{"formula": "Sc5Si3", "sg": "P63/mcm", "case": "(10-12) surface", "xc": "DFT (PBEsol)", "work function [eV]": 3.75}
{"formula": "Hf5Si3", "sg": "P6_3/mcm, hexagonal", "case": "(10-12) surface plane", "xc": "r2SCAN meta-GGA", "work function [eV]": 3.97}
{"formula": "Hf4IrRh5", "sg": "Cmmm, orthorhombic", "case": "(100) surface plane", "xc": "r2SCAN meta-GGA", "work function [eV]": 4.26}
{"formula": "GdTe2", "sg": "P4/nmm", "case": "(211) surface", "xc": "r2SCAN meta-GGA", "work function [eV]": 4.96}
{"formula": "AgHf", "sg": "Cmcm, orthorhombic", "case": "(111) surface plane", "xc": "r2SCAN meta-GGA", "work function [eV]": 4.24}
{"formula": "Si4Ti5", "sg": "P4_12_12, tetragonal", "case": "(101) surface plane", "xc": "r2SCAN meta-GGA", "work function [eV]": 4.58}
{"formula": "La5Ge6", "sg": "Cmmm", "case": "(131) surface", "xc": "r2SCAN meta-GGA", "work function [eV]": 3.28}
{"formula": "Pt", "case": "(331) surface plane", "lab value": "work function 5.12 eV ((331) face)", "xc": "r2SCAN meta-GGA", "work function [eV]": 5.41}
{"formula": "HfZn", "sg": "Pm-3m, cubic", "case": "(210) surface plane", "xc": "r2SCAN meta-GGA", "work function [eV]": 4.05}
{"formula": "Ta4MoFe", "sg": "P4/mmm", "case": "(102) surface", "xc": "r2SCAN meta-GGA", "work function [eV]": 4.20}
{"formula": "BaCu3Sb2", "sg": "C2/m, monoclinic", "case": "(20-5) surface plane", "xc": "r2SCAN meta-GGA", "work function [eV]": 2.94}
{"formula": "SiW2", "sg": "Fddd, orthorhombic", "case": "(100) surface plane", "xc": "DFT (PBEsol)", "work function [eV]": 4.61}
{"formula": "half-Heusler FeSbTi", "case": "(210) surface plane", "xc": "r2SCAN meta-GGA", "work function [eV]": 3.90}
{"formula": "In3O6V", "sg": "Ia-3, cubic", "case": "(111) surface plane", "xc": "r2SCAN meta-GGA", "work function [eV]": 4.29}
{"formula": "Ag2AlZn2", "sg": "C2/c, monoclinic", "case": "(20-1) surface plane", "xc": "r2SCAN meta-GGA", "work function [eV]": 4.61}
{"formula": "Al2CMo3", "sg": "P4_132, cubic", "case": "(210) surface plane", "xc": "DFT-LDA", "work function [eV]": 4.56}